First-principles data

When SnGeO2 [P4/nmm] is calculated with rev-vdW-DF2, the ΔHf is -1.32 eV/atom.
We ran DFT (PBE) on Ni3Al [Fm-3m] (remark: without LO-TO splitting) and found that its highest-frequency Γ mode without LO–TO splitting is 317 cm-1.
When TaNbP2 [Pmm2] is calculated with PET-OMat-S (machine-learned potential), the atomic volume is 16.1 A^3/atom.
We ran DFT (r2SCAN) on WGeSi [Cmcm] (ε_biax = +2% in the (010) plane) and found that its strain-induced change in total energy is 16.07 meV/atom and its ⟨σ∥⟩ (tension positive) is 8.890 GPa.
When SrZn2As2 [P-3m1] (with the lattice vectors of SrMn2As2) is calculated with DFT (PBEsol), the calculated energy gap is 0.27 eV.
We ran EAM (force field) on Ag4CuAl5 [P-6m2] (uniaxial [0001] strain of -1.5%) (remark: doubtful: it relaxed to a cell whose proportions differ from the given one's by over 8%) and found that its atomic volume is 16.2 A^3/atom.
When Ta3SiGe4 [P-43m] is calculated with r2SCAN+SOC, the electronic DOS in a window of about ±0.2 eV centered on the Fermi energy is 0.696 states/eV per atom.
When LiNaBr2 [P4/mmm] is calculated with DFT (PBE), the ΔHf is -1.41 eV/atom.
We ran DFT (r2SCAN) on PbNi3Mn4O12 [R-3] and found that its net spin moment is 0.90 μB/atom.
We ran LAK on HfZrO4 [Cmmm] (uniaxial [001] strain of +1%) and found that its strain-induced change in total energy is 1.380 meV/atom and its uniaxial stress (tension positive) is 3.726 GPa.
We ran GFN1-xTB (tight binding) on FeB3N4 [P-6m2] and found that its B0 is 125 GPa.
We ran DFT (PBE) on KLaTi2O6 [P4/mmm] and found that its atomic volume is 12.2 A^3/atom.
We ran DFT (PBE) on NdMn2P2 [C2] and found that its atomic volume is 16.6 A^3/atom.
Experimentally, CoSi (P213) has a highest zone-centre phonon of 420 cm⁻¹ (single crystal, infrared reflectivity). We ran MACE-MPA-0 (machine-learned potential) on CsCl-type CoSi (remark: without LO-TO splitting) and found that its highest-frequency Γ mode without LO–TO splitting is 296 cm-1.
In experiments on Cu (cubic, Fm-3m), the density is 8.93 g/cm³ (298 K). We ran DFT (LDA) on Cu [I4/mmm] and found that its ρ is 9.561 g/cm3, its average nearest-neighbor distance ⟨dNN⟩ is 2.433 Å, its a-axis lattice constant is 2.886 Å, its length of lattice vector c is 2.649 Å and its shortest interatomic distance involving Cu is 2.433 Å.
When Td-TaIrTe4 (ε_biax = +2% in the (001) plane) is calculated with PBE+D3(BJ), the strain-induced change in total energy is 6.544 meV/atom and the ⟨σ∥⟩ (tension positive) is 2.160 GPa.
When SnSb [Pmna] (-3% biaxial (001) strain at constant perpendicular cell length) is calculated with DFT (PBE), the ⟨σ∥⟩ (tension positive) is -3.768 GPa.
In experiments on unstrained CaMg2Bi2 (P-3m1), the hole mass is 0.46 m_e (single crystal, density-of-states mass from room-temperature Seebeck and Hall data). We ran WC on CaMg2Bi2 [P-3m1] (ε_biax = +1% in the (0001) plane) and found that its harmonic mean of the directional hole effective masses is 0.079 mₑ, its strain-induced change in total energy is 1.274 meV/atom and its ⟨σ∥⟩ (tension positive) is 0.828 GPa.
When B2Se3 [R-3c] is calculated with GLLB-SC, the harmonic mean of the directional hole effective masses is 0.456 mₑ.
We ran rev-vdW-DF2 on Pb3GeO4 [Cm] and found that its atomic volume is 19.3 A^3/atom.
When HgTiN2 [P6_3/mmc] is calculated with DFT (PBEsol), the ρ is 7.075 g/cm3, the average nearest-neighbor distance ⟨dNN⟩ is 2.079 Å, the a-axis lattice constant is 3.186 Å, the length of lattice vector c is 14.76 Å and the average of the 6 shortest interatomic distances from the Hg site is 3.186 Å.
We ran PET-OMat-S (machine-learned potential) on Ti3PtSi4 [Pm] and found that its min. optical phonon freq. at Γ (imag. as negative) is 78.72 cm-1.
When InFe3O6 [R3] (+1.5% biaxial strain in the (0001) plane) is calculated with DFT (LDA), the net spin moment is 0.50 μB/atom.
When TaWO5 [Pmma] is calculated with DFT (PBE), the ρ is 8.303 g/cm3, the average nearest-neighbor distance ⟨dNN⟩ is 1.923 Å, the a-axis lattice constant is 7.512 Å, the lattice parameter b is 3.852 Å, the length of lattice vector c is 6.148 Å and the average of the 6 shortest interatomic distances from the Ta site is 1.992 Å.
When La4FeRu3Si4 [I-42m] is calculated with DFT (PBEsol), the B0 is 76 GPa.
We ran MACE-MPA-0 (machine-learned potential) on In3AlSb3As [Pm] (uniaxial [010] strain of +2.4%) and found that its atomic volume is 32.9 A^3/atom.
Measurements on HfO2 (phase not stated) at ambient pressure find an electronic permittivity of 4 (from refractive index squared) and a refractive index of 2.08 (at 480 nm). We ran DFT (r2SCAN) on HfO2 [P42/nmc] (at 2 GPa) and found that its min. optical phonon freq. at Γ (imag. as negative) is 73.85 cm-1, its mean high-frequency relative permittivity is 4.738, its static refractive index n(0) averaged over directions is 2.177 and its refractive index difference ne − no is -0.104.
We ran LDA (VWN) on a 2D sheet of MoTe2 and found that its calculated lowest direct bandgap is 1.073 eV.
When EuIn2Si2 [P4mm] is calculated with DFT (PBEsol) (remark: doubtful: the k-mesh, or the interpolation on it, may be too coarse), the electronic DOS in a window of about ±0.2 eV centered on the Fermi energy is 0.467 states/eV per atom and the near-EF spin polarization is 54.18 %.
When W2TiIrO8 [Cmm2] is calculated with PW91, the atomic volume is 11.2 A^3/atom.
When Tl2MnCoI6 [P-3m1] is calculated with DFT (PBE), the net spin moment is 0.73 μB/atom.
We ran DFT (PBEsol) on Si3GeO8 [R-3] (+1.5% biaxial strain in the (0001) plane) and found that its atomic volume is 7.8 A^3/atom.